DFT results

[HSE06@PBE] yttrium trifluoride [Pnma, #62], (001) in-plane biaxial strain of +1.5%: computed band gap Eg = 9.9 eV
[PBEsol] HfNbSeSTe2, 2D sheet, uniaxial strain εyy = +2.4%, y in-plane and ⊥ shortest lattice vector: computed band gap Eg = 0.0 eV
[HSE06] Al2CS [P3m1, #156], (11-20) in-plane biaxial strain of -1.6% (remark: doubtful: the k-points may have missed a band edge, or a crossing of bands): computed band gap Eg = 2.4 eV
[GW (G0W0 from PBE)] CuAlTi2O6 [R3, #146], (0001) in-plane biaxial strain of +2.4%: computed band gap Eg = 1.9 eV
[GW (G0W0 from PBE)] 2H β-gallium(II) selenide, under +3.38% shear between [1-100] and [0001]: computed band gap Eg = 1.8 eV [lab value: unstrained GaSe (P63/mmc): band gap 1.98 eV (295 K, optical absorption)]
[LDA] BAl3N2P2 [Pm, #6]: computed band gap Eg = 0.5 eV
[optB86b-vdW] Th2Sb2TeSe [P21/m], at 3 GPa: computed band gap Eg = 0.0 eV
[HSE06@PBE] ordered Mg0.5Cd0.5Se0.75Te0.25 [Cm, #8], (001) in-plane biaxial strain of +1.2%: computed band gap Eg = 1.7 eV
[r²SCAN] tin diiodide, 2D sheet: computed band gap Eg = 2.4 eV
[GW (G0W0 from PBE)] ordered RuGe0.25Si0.75 [R3, #146], uniaxial strain ε = +1.5% along [0001] (remark: doubtful: the step to a band edge, which was taken from another method's bands, may not hold here): computed band gap Eg = 0.3 eV
[MS2] SnPb9Si6 [P3m1, #156]: computed band gap Eg = 0.0 eV
[vdW-DF2] ordered Ta0.5Nb0.5C [P-6m2, #187], lattice fixed to that of TaNbN2: computed band gap Eg = 0.0 eV
[PBE] Ta2Be [I4/mcm, #140]: computed band gap Eg = 0.0 eV
[PBE] InGaSe2 [I222], -2% biaxial strain in the (001) plane (remark: doubtful: the gap is so narrow that the bands may be crossed or inverted): computed band gap Eg = 0.0 eV
[revPBE+SOC] Li3Pb [Fm-3m], on the lattice of Li3Ge: computed band gap Eg = 0.0 eV
[HSE06@PBE] Ga2AlPAs2 [P3m1, #156], (0001) in-plane biaxial strain of -0.5%: computed band gap Eg = 1.6 eV
[HSE06@PBE] ordered In0.5Ga0.5S0.5Se0.5 [P3m1, #156], (0001) in-plane biaxial strain of +3.6%: computed band gap Eg = 0.0 eV
[r2SCAN+D3(BJ)-ATM+SOC] ordered InTe0.5Se0.25S0.25 [P3m1, #156]: computed band gap Eg = 0.3 eV
[PBE+D3(BJ)] PbCdI4 [P3m1, #156], (0001) biaxial strain, ε∥ = +3.6%, ε⊥ = 0: computed band gap Eg = 2.1 eV
[r²SCAN] PtCu5 [C2/m, #12]: computed band gap Eg = 0.0 eV
[GW (G0W0 from PBE)] Li3N [P6/mmm]: computed band gap Eg = 1.7 eV [lab value: band gap 2.2 eV (300 K)]
[PBEsol] ordered KTa0.5Nb0.5O3 [Fm-3m, #225]: computed band gap Eg = 1.8 eV [lab value: KTa0.5Nb0.5O3 (alloy): band gap 3.6 eV]
[LDA] LiMg2 [P63/mmc, #194]: computed band gap Eg = 0.0 eV
[PBEsol] ordered BaZr0.5Ti0.5O3 [Pmm2, #25], (001) biaxial strain, ε∥ = -3%, ε⊥ = 0: computed band gap Eg = 2.5 eV [lab value: unstrained BaZr0.5Ti0.5O3 (alloy, Pm-3m): band gap 3.3 eV (diffuse reflectance)]